Calculations on monoclinic TiMoS₃ (titanium molybdenum sulfide) (#11) with PBEsol yield a DOS near E_F (about ±0.2 eV) of 0.340 states/eV per atom.

Calculations on tetragonal ordered Cd₀.₅Zn₀.₅S (#115) with LDA yield an a-axis length of 3.890 Å, a c-axis lattice parameter of 5.605 Å, a calculated density of 4.735 g/cm^3, an average nearest-neighbor distance ⟨d_NN⟩ of 2.358 Å, a shortest Cd–X distance (X in the first shell) of 2.486 Å and a longest Cd bond length in the first coordination shell of 2.486 Å.

Calculations on trigonal Ge₂Y₂Te₅ (#164) with r²SCAN yield a calculated lowest direct bandgap of 1.030 eV.

With revPBE, we obtain for hexagonal zirconium mononitride (ZrN) (#194) a V/N of 14.4 Å^3/atom. In the lab, ZrN (Fm-3m) shows a volume of 11.99 Å³/atom (diffraction).

With PET-OMAD-S (machine-learned potential), we obtain for monoclinic In₆AlAs₃Sb₄ (#8) (P = 0.5 GPa) a V/N of 30.7 Å^3/atom.

With PET-MAD-S 1.6 (machine-learned potential), we obtain for orthorhombic Ga₂In₃P₃As₂ (#44) a bulk elastic modulus of 64 GPa.

With PBE, we obtain for HfFe2 (Fd-3m) (spins ferromagnetic) a net magnetization of 0.98 μB/atom. When HfFe2 (Fd-3m) is measured, the net moment is 1.12 μB/atom (at 4.2 K).

With r2SCAN+D3(BJ), we obtain for monoclinic LiPSe₂ (#9) a calculated band gap of 0.96 eV.

Calculations on monoclinic ordered In₀.₅Ga₀.₅N (#8) (+3% uniaxial deformation along [100]) with PBE yield an a-axis length of 12.86 Å, a b of 3.371 Å, a c-axis lattice parameter of 5.921 Å, a calculated density of 6.293 g/cm^3, an average nearest-neighbor distance ⟨d_NN⟩ of 2.031 Å and a shortest In–X distance (X in the first shell) of 2.141 Å.

With PBE, we obtain for tetragonal Hg₃SSe₂ (#119) an elastic constant C44 of 20.90 GPa, a polycrystalline Poisson's ratio ν (Hill average) of 0.359, a v_L (polycrystal) of 2.937 km s⁻¹, a transverse wave speed c_T in a polycrystalline solid of 1.375 km s⁻¹ and a Debye temperature (elastic) of 148.8 K.

Calculations on tetragonal MgSnZn₂O₄ (magnesium tin zinc oxide) (#111) with PBEsol (remark: doubtful) yield an electron effective mass of 0.41 m_e.

Calculations on Sc4PtZn (C2/m) with PBEsol yield a V/N of 20.1 Å^3/atom.